1. ordered In$_{0.75}$Ga$_{0.25}$Sb (Amm2, no. 38): PBEsol (remark: without LO-TO splitting) highest Γ-point phonon frequency 194 1/cm
2. ordered Sn$_{0.5}$Si$_{0.5}$O$_{2}$ (Cmmm, no. 65), +1.5% (010) biaxial strain, out-of-plane dimension fixed: PBEsol (remark: without LO-TO splitting) highest Γ-point phonon frequency 794 1/cm
3. Ba$_{2}$YNbO$_{6}$ (Fm$\bar{3}$m, no. 225), uniaxial ε_[111] = -4.5%, ε$_{⊥}$ = 0: PBEsol (remark: without LO-TO splitting) highest Γ-point phonon frequency 856 1/cm; vs experiment: unstrained Ba2YNbO6 (Fm-3m): highest zone-centre phonon 806 cm⁻¹ (powder, Raman)
4. PdAs$_{2}$ (I4/mmm, no. 139), under biaxial strain of -1.2% in the (001) plane: PBE+D3(BJ) (remark: without LO-TO splitting) highest Γ-point phonon frequency 172 1/cm
5. MAX-phase Nb$_{2}$CGa: r2SCAN (remark: without LO-TO splitting) highest Γ-point phonon frequency 632 1/cm
6. KLiTa$_{2}$O$_{6}$ (R3, no. 146): MACE-MPA-0 (machine-learned potential) (remark: without LO-TO splitting) highest Γ-point phonon frequency 908 1/cm
7. NbC (P$\bar{6}$m2, no. 187): optB88-vdW (remark: without LO-TO splitting) highest Γ-point phonon frequency 475 1/cm; vs experiment: NbC (Fm-3m): zone-centre TO phonon 17 THz, or 567 cm⁻¹ (zone-centre optical mode, TO and LO not distinguished)
8. RbAgI2 (P-3m1), at 1 GPa: PBEsol (remark: without LO-TO splitting) highest Γ-point phonon frequency 106 1/cm
9. La$_{2}$MoFePb$_{2}$ (P$\bar{4}$m2, no. 115): SevenNet-0 (machine-learned potential) (remark: without LO-TO splitting) highest Γ-point phonon frequency 148 1/cm
10. HgCdSe2 (P3m1), at 2 GPa: rev-vdW-DF2 (remark: without LO-TO splitting) highest Γ-point phonon frequency 186 1/cm
11. PbZrO3 (Amm2), +3% biaxial strain in the (100) plane: PET-MAD-S 1.6 (machine-learned potential) (remark: without LO-TO splitting) highest Γ-point phonon frequency 554 1/cm
12. ordered W$_{0.5}$Mo$_{0.5}$O$_{3}$ (P4/mmm, no. 123), at a pressure of 9 GPa: PBE (remark: without LO-TO splitting) highest Γ-point phonon frequency 1034 1/cm
13. CsCl (Pm$\bar{3}$m, no. 221), under biaxial strain of -3% in the (110) plane: AM05 (remark: without LO-TO splitting) highest Γ-point phonon frequency 114 1/cm; vs experiment: CsCl (Pm-3m): highest zone-centre phonon 101 cm⁻¹ (film, far-infrared transmission)
14. Sc$_{2}$AlN$_{3}$ (P$\bar{3}$m1, no. 164), uniaxial ε_[1$\bar{1}$00] = +3%, ε$_{⊥}$ = 0: PBEsol (remark: without LO-TO splitting) highest Γ-point phonon frequency 676 1/cm
15. NbMo$_{3}$N$_{4}$ (P$\bar{6}$m2, no. 187): PBEsol (remark: without LO-TO splitting) highest Γ-point phonon frequency 620 1/cm
16. SnCdGe$_{2}$Sb$_{4}$ (Cm, no. 8): PET-OMat-S (machine-learned potential) (remark: without LO-TO splitting) highest Γ-point phonon frequency 209 1/cm
17. rock-salt ZrN, under biaxial strain of +0.75% in the (001) plane: PBE (remark: without LO-TO splitting) highest Γ-point phonon frequency 484 1/cm
18. CdHgZn$_{2}$S$_{4}$ (P3m1, no. 156), under biaxial strain of -1.2% in the (0001) plane: Stillinger-Weber (force field) (remark: without LO-TO splitting) highest Γ-point phonon frequency 454 1/cm
19. InGa3As4 (Amm2), +1.5% biaxial strain in the (001) plane: SevenNet-0 (machine-learned potential) (remark: without LO-TO splitting) highest Γ-point phonon frequency 214 1/cm
20. Mg$_{3}$SSe$_{2}$ (Imm2, no. 44): LDA (remark: doubtful; without LO-TO splitting) highest Γ-point phonon frequency 342 1/cm
21. Ru$_{11}$Ni (P$\bar{6}$m2, no. 187): PET-OMat-S (machine-learned potential) (remark: without LO-TO splitting) highest Γ-point phonon frequency 260 1/cm
22. Na2PbCuBr6 (Fm-3m): PET-OMat-S (machine-learned potential) (remark: without LO-TO splitting) highest Γ-point phonon frequency 177 1/cm
23. Tl$_{2}$Ga$_{2}$P$_{2}$SbAs (Pmm2, no. 25): SevenNet-0 (machine-learned potential) (remark: doubtful: it relaxed to a cell whose proportions differ from the given one's by over 8%; without LO-TO splitting) highest Γ-point phonon frequency 293 1/cm
24. TiMoMn$_{2}$ (Fm$\bar{3}$m, no. 225): PBE (remark: without LO-TO splitting) highest Γ-point phonon frequency 275 1/cm
25. t-Se: MACE-MPA-0+D3(BJ) (machine-learned potential) (remark: doubtful: it relaxed to a cell whose proportions differ from the given one's by over 8%; without LO-TO splitting) highest Γ-point phonon frequency 205 1/cm; vs experiment: highest zone-centre phonon 29.5 meV (trigonal, A1 mode, Raman)
26. RhTe$_{2}$ (Pnnm, no. 58): PBEsol (remark: without LO-TO splitting) highest Γ-point phonon frequency 201 1/cm
27. wurtzite CdSe, [0001] axis strained uniaxially by +3%: MACE-MPA-0 (machine-learned potential) (remark: without LO-TO splitting) highest Γ-point phonon frequency 157 1/cm
28. HfMo$_{2}$N$_{3}$ (P$\bar{3}$m1, no. 164): PET-OMat-S (machine-learned potential) (remark: without LO-TO splitting) highest Γ-point phonon frequency 583 1/cm
29. AlYO$_{3}$ (P3m1, no. 156): PBEsol (remark: without LO-TO splitting) highest Γ-point phonon frequency 730 1/cm
30. Ti$_{2}$TaVSi$_{8}$ (C222, no. 21): PET-MAD-S 1.6 (machine-learned potential) (remark: without LO-TO splitting) highest Γ-point phonon frequency 440 1/cm
31. wurtzite AlSb: PBEsol (remark: without LO-TO splitting) highest Γ-point phonon frequency 320 1/cm; vs experiment: AlSb (F-43m): highest zone-centre phonon 319 cm⁻¹ (infrared reststrahlen reflectivity)
32. CsCl-type LiHg, constrained to the LiIn lattice: PBEsol (remark: doubtful; without LO-TO splitting) highest Γ-point phonon frequency 251 1/cm